First-principles data

compound, symmetry, case, theory, remark, result, observed
Sr3CaRh6Mg2, #160, -, rev-vdW-DF2, "doubtful: the average over energy may be far from the value at the Fermi level itself, and can even change the other way", density of states N(E) averaged over approximately EF ± 0.4 eV 0.945 states/eV per atom, -
elemental chlorine, #64, pressurized to 2 GPa, PET-OMAD-S+D3(BJ) (machine-learned potential), -, volume per atom 21.2 Å³/atom, Cl (Cmce) at ambient pressure: volume = 29.05 Å³/atom (diffraction)
BaMgPdCd, #8, -, r²SCAN+SOC, -, density of states N(E) averaged over approximately EF ± 0.4 eV 0.541 states/eV per atom, -
Ru3Si2, P-3m1, -, DFT (r2SCAN), -, ρph(300 K) in the ab plane 25.45 uOhm cm; phonon resistivity ρph parallel to c at T = 300 K 35.19 uOhm cm; electron-phonon mass enhancement parameter λ 0.922; electron mean free path at 300 K 2.444 nm, -
BaRaPb2F8, #123, -, DFT (PBEsol), -, longitudinal sound speed in the polycrystalline material 3.767 km/s; transverse wave speed cT in a polycrystalline solid 1.846 km/s; elastic Debye temperature θD 232.9 K, -
CoGa2Se4, #121, -, PBEsol+DMFT, -, theoretical E_gap 1.52 eV, -
RuCu3Al4, #123, -, SOGGA, -, density of states N(E) averaged over approximately EF ± 0.2 eV 0.259 states/eV per atom, -
Zr3N2, #166, -, DFT (r2SCAN), -, volume per atom 14.6 Å³/atom, -
Ba3GaO5, #140, -, DFT (PBEsol), -, volume per atom 16.7 Å³/atom, -
Au3SF2, Immm, "+2.4% uniaxial strain along [100], other dimensions held", HSE06+D3(BJ), -, theoretical E_gap 0.00 eV, -
AlB2P3, P3m1, at 4 GPa, DFT (LDA), -, volume per atom 13.7 Å³/atom, -
Ca2AuO2Cl, #166, -, DFT (r2SCAN), -, enthalpy of formation -2.37 eV atom⁻¹, -
PbSi2Ge3, #44, -, DFT (r2SCAN), -, lowest ω_opt(Γ) (< 0 if imaginary) 52.15 cm⁻¹; orientation-averaged phonon thermal conductivity at 300 K 19.77 W/m-K; average lattice thermal conductivity of the isotopically pure crystal at 300 K 21.21 W/m-K, -
Mo4S3SeTe4, #156, -, rVV10, without LO-TO splitting, top zone-centre optical mode 345 cm⁻¹, -
Ta6MoRh, #65, -, SevenNet-l3i5 (machine-learned potential), -, bulk elastic modulus 205 GPa, -
RbIn4, I4/mmm, -, DFT (PBEsol), -, "density of states N(E) averaged over approximately EF ± 0.2 eV 0.329 states/eV per atom; direction-averaged Drude plasma frequency 4.610 eV; unscreened plasma energy in the basal plane 5.256 eV; Drude plasma energy ħω_p along the c axis 2.915 eV; product of resistivity and electron mean free path, averaged over directions 22.14 10⁻¹⁶ Ω m²; ab-plane ρ × λ 17.30 10⁻¹⁶ Ω m²", -